Simulation summary

Compound	Space group	Case	Method	Remark	Result	lab value
Pd5Ni	C2/m, no. 12	-	DFT-PBEsol	-	average of the 12 shortest interatomic distances from the Ni site 2.701 Å	-
cuprous aluminate	C2, no. 5	-	DFT-PBEsol	-	enthalpy of formation -1.95 eV per atom	-
Ba2Au3In4Ga	P-4m2, no. 115	-1% biaxial strain in the (100) plane	DFT-r2SCAN	-	mean density of states in a window of roughly ±0.2 eV centred on EF 0.502 states/eV per atom; mean in-plane stress σ∥ (positive = tensile) -1.024 GPa	-
SrNi2Sn2	I4/mmm, no. 139	-	SevenNet-0 (machine-learned potential)	without LO-TO splitting	top zone-centre optical mode 185 cm^-1	-
HgSbTe2	Amm2, no. 38	-	PET-MAD-S 1.6 (machine-learned potential)	without LO-TO splitting	top zone-centre optical mode 137 cm^-1	-
CaIn2Pb	P4/mmm, no. 123	-	sX-LDA	-	mean density of states in a window of roughly ±0.2 eV centred on EF 0.408 states/eV per atom; average electron speed at the Fermi level 7.969 10⁵ m/s	-
Pb2Lu2ZnW2O12	R-3	on the lattice of Pb2La2ZnW2O12	DFT-HSE06	-	theoretical band gap 3.85 eV	-
ordered SnS0.5Se1.5	Cm, no. 8	-	HSE06+D3(BJ)	-	theoretical lowest direct band-gap energy E_dir 2.605 eV	-
NaCl-type barium monoxide	-	+1.5% shear strain between [001] and [110]	DFT-PBEsol	doubtful	directionally averaged hole effective mass (harmonic mean) 0.980 m_0	-
C10H6O6	C2/c, no. 15	at 1.5 GPa	HSE06+D3(BJ)	-	theoretical lowest direct band-gap energy E_dir 3.345 eV; directionally averaged hole effective mass (harmonic mean) 2.543 m_0	-
CaMgTi4O10	Amm2, no. 38	-1% uniaxial strain along [001]	DFT-PBEsol	-	directionally averaged hole effective mass (harmonic mean) 2.295 m_0; strain energy Es 0.425 meV/atom; σ (uniaxial, tension positive) -0.985 GPa	-
chalcopyrite AgGaS2	I-42d	+1.6% biaxial strain in the (110) plane	DFT-HSE06	-	lattice constant a 5.772 Å; c lattice constant 10.62 Å; density ρ 4.540 g/cm^3; mean nearest-neighbour distance 2.365 Å; shortest S nearest-neighbour distance 2.296 Å; longest S bond length in the first coordination shell 2.597 Å	unstrained AgGaS2 (chalcopyrite, I-42d): a = 5.754, c = 10.3 Å, density 4.72 g/cm³ (X-ray)
In2BAl2P5	I-4m2, no. 119	-	DFT-PBEsol	-	theoretical band gap 0.57 eV	-
ordered Sr0.5Ca0.5Te2	P4/nbm, no. 125	-	revTPSS	-	enthalpy of formation -1.20 eV per atom	-
UNi2In	Fm-3m, no. 225	-	DFT-HSE06	doubtful: it includes the strain energy of another functional's geometry	enthalpy of formation -0.05 eV per atom	-
C12H4I4O2S4	P-1, no. 2	-1% biaxial strain in the (100) plane	optPBE-vdW	-	volume per atom 17.5 Å3/atom	unstrained C12H4I4O2S4 (P-1): volume 17.76 Å³/atom (300 K, diffraction)
NbRu4Al3	I4/mmm	-	optB88-vdW	-	mean density of states in a window of roughly ±0.4 eV centred on EF 0.532 states/eV per atom	-
Rh3CuAl2	P3m1, no. 156	-	DFT-HSE06	-	volume per atom 13.5 Å3/atom	-
Co2ZnGa	I4/mmm, no. 139	-	DFT-HSE06	-	theoretical band gap 0.00 eV	-
HfAsO4F	C2/m, no. 12	-	DFT-r2SCAN	doubtful	CBM effective mass 0.78 m_0	-
VAu3	Pm-3m, no. 221	-	DFT-r2SCAN	-	theoretical band gap 0.00 eV	-
Ga5PAs4	Imm2	+1.5% biaxial strain in the (001) plane	GFN1-xTB (tight binding)	-	volume per atom 24.0 Å3/atom	-
MgCu5	P-62m, no. 189	-	MACE-MPA-0 (machine-learned potential)	-	elastic stiffness constant C44 35.44 GPa; VRH Poisson's ratio 0.336; longitudinal sound speed in the polycrystalline material 4.466 km s⁻¹; shear sound speed (polycrystalline) 2.219 km s⁻¹; elastic Debye temperature θD 315.3 K	-
VSiC2	P3m1	-1% uniaxial strain along [11-20]	MACE-MPA-0 (machine-learned potential)	-	strain energy Es 0.790 meV/atom; σ (uniaxial, tension positive) -2.272 GPa	-